DFT results

With PBE+U, we obtain for Eu$_{3}$Li$_{4}$Sn$_{4}$Tm (No. 186) a V/N of 26.3 A^3/atom.

With PBE+D3(BJ), we obtain for TaReSe3Te (P3m1) (at 6 GPa) (remark: doubtful) a largest atomic spin magnetic moment of 0.000 Bohr magnetons.

With PBEsol, we obtain for LiNbO$_{3}$ (No. 99) (shear strain of +3.38% between the [001] and [110] directions) (remark: without LO-TO splitting) a top zone-centre optical mode of 749 cm^-1. As measured, unstrained LiNbO3 (R-3) has a highest zone-centre phonon of 738 cm⁻¹ (powder, Raman scattering).

Calculations on Hf2ZrTiSe8 (I-4) with PBE (remark: doubtful: the gap is so narrow that the bands may be inverted) yield a direction-averaged hole mass m$_{h}$ (harmonic mean) of 0.320 m_0.